Simulation summary

rhombohedral NaAg2BiCl6 (sodium silver bismuth chloride) (space group R3, no. 146)
functional: PET-OMat-S (machine-learned potential)
heat of formation: -1.11 eV/atom

hexagonal intermetallic TaRh2 (space group P6_3/mmc, no. 194)
functional: DFT-r2SCAN
average volume per atom: 15.1 Å^3/atom

Al2O3 (space group R-3)
functional: DFT-PBEsol
Hill shear modulus: 132.0 GPa
polycrystalline Young's modulus (Hill): 324.2 GPa
elastic constant C11: 461.6 GPa
elastic constant C12: 128.0 GPa
elastic constant C13: 75.68 GPa
experiment: Al2O3 (corundum, R-3c): shear modulus = 162 GPa; Al2O3 (α, R-3c): Young's modulus = 380 GPa

TlNaCdSnS4 (space group I-4)
functional: DFT-r2SCAN
heat of formation: -0.78 eV/atom

monoclinic Ta2GeSi3 (space group Cm, no. 8)
functional: DFT-r2SCAN
average volume per atom: 14.9 Å^3/atom

cubic intermetallic TaV4W (space group F-43m, no. 216)
functional: DFT-HSE06
remark: without LO-TO splitting
maximum zone-center phonon frequency (no LO-TO splitting): 420 cm-1

tetragonal Cu2HgTiS4 (copper mercury titanium sulfide) (space group I-42m, no. 121)
functional: DD-RSH-CAM+SOC
calculated band gap: 1.60 eV

tetragonal Ag2ZnSiTe4 (space group I-4, no. 82)
functional: DFT-r2SCAN
hole effective mass mh* harmonically averaged over directions: 0.241 m0

La2Ag4ZnIn3 (space group Amm2)
functional: DFT-r2SCAN
unit cell dimension a: 6.648 Å
unit-cell edge length b: 6.728 Å
lattice parameter c: 10.60 Å
mass density: 7.839 g/cm^3
average distance from each atom to its closest neighbor: 2.797 Å
shortest La nearest-neighbour distance: 3.495 Å

zinc-blende GaN (space group F-43m), -3% biaxial strain in the (110) plane
functional: Stillinger-Weber (force field)
strain energy per atom: 25.82 meV atom⁻¹
average in-plane stress (tensile positive): -12.31 GPa

rhombohedral C5P4 (space group R3c, no. 161)
functional: DFT (LDA)
remark: doubtful: it relaxed to a cell whose proportions differ from the given one's by over 8%
average volume per atom: 16.9 Å^3/atom

tetragonal ZrAuGe2 (zirconium gold germanide) (space group P4/nmm, no. 129)
functional: LDA (VWN)
density of states within about 0.2 eV of the Fermi energy: 0.424 states/eV per atom

InGa2P3 (space group C2/m)
functional: HISS
calculated minimum vertical band gap: 1.764 eV

triclinic CsMgBeBr5 (cesium magnesium beryllium bromide) (space group P1, no. 1)
functional: DFT-r2SCAN
effective mass of electrons: 0.36 m0

tetragonal intermetallic ZrNi6Al (space group P4/mmm, no. 123), biaxially strained by +1.5% in the (110) plane
functional: MACE-MPA-0 (machine-learned potential)
strain energy per atom: 5.355 meV atom⁻¹
average in-plane stress (tensile positive): 4.599 GPa

trigonal SrYZn2Si2 (strontium yttrium zinc silicide) (space group P-3m1, no. 164)
functional: DFT-HSE06
density of states within about 0.2 eV of the Fermi energy: 0.341 states/eV per atom

cubic Li3Sb (lithium antimonide) (space group Fm-3m, no. 225), biaxially strained by +2% in the (001) plane
functional: DFT-r2SCAN
average volume per atom: 17.8 Å^3/atom
experiment: unstrained Li3Sb (Fm-3m): volume = 17.64 Å³/atom (diffraction)

rhombohedral intermetallic GaAuBi2 (space group R3m, no. 160), 6 GPa
functional: DFT-r2SCAN
average volume per atom: 28.5 Å^3/atom

tetragonal SbSO (space group I4/mmm, no. 139), uniaxial ε_[110] = +2%, ε⊥ = 0
functional: r2SCAN+D3(BJ)-ATM+SOC
density of states within about 0.2 eV of the Fermi energy: 0.078 states/eV per atom
strain energy per atom: 4.468 meV atom⁻¹
uniaxial stress (tension positive): 4.079 GPa

orthorhombic GaAl4As4Sb (space group Imm2, no. 44)
functional: DFT-PBEsol
effective mass of electrons: 0.12 m0

tetragonal intermetallic Ti2Bi (space group I4/mmm, no. 139), biaxially strained by +1% in the (100) plane
functional: HISS
average in-plane stress (tensile positive): 1.269 GPa

orthorhombic CaGa2SiP2N2 (space group Fmm2, no. 42)
functional: DFT-PBEsol
ΘD (elastic): 482.8 K

RbLi2BiBr5Cl (space group P1)
functional: DFT-PBEsol
heat of formation: -1.45 eV/atom

tetragonal Sc2Se (scandium selenide) (space group P4/nmm, no. 129), in the unit cell of Sc2S
functional: HSE03
calculated band gap: 0.00 eV

monoclinic Cs2RbCdF6 (cesium rubidium cadmium fluoride) (space group C2/m, no. 12)
functional: DFT (LDA)
remark: doubtful: it includes the strain energy of another functional's geometry
heat of formation: -2.48 eV/atom

rhombohedral Ti2Pt2GeSn (space group R3m, no. 160)
functional: DFT (LDA)
heat of formation: -0.88 eV/atom

Cu2HgPbS4 (space group I-42m)
functional: SevenNet-0 (machine-learned potential)
min. optical phonon freq. at Γ (imag. as negative): 36.86 cm-1

tetragonal Cs2KRbCa4Sb4 (space group I4mm, no. 107)
functional: DFT-r2SCAN
static dielectric constant: 11.2

tetragonal Ba2NbSnO6 (barium niobium tin oxide) (space group P4/mmm, no. 123)
functional: DFT-HSE06
remark: without LO-TO splitting
maximum zone-center phonon frequency (no LO-TO splitting): 601 cm-1

In2Al3PAs4 (space group I-4m2), +3.6% shear strain between [001] and [100]
functional: DFT-HSE06
calculated minimum vertical band gap: 1.728 eV

orthorhombic intermetallic Rb2LiBi (space group Cmcm, no. 63), biaxially strained by -1% in the (001) plane
functional: DSH
calculated band gap: 1.24 eV

monoclinic Pb2Zn3CdO6 (lead zinc cadmium oxide) (space group C2, no. 5)
functional: HISS+SOC
remark: without LO-TO splitting
maximum zone-center phonon frequency (no LO-TO splitting): 621 cm-1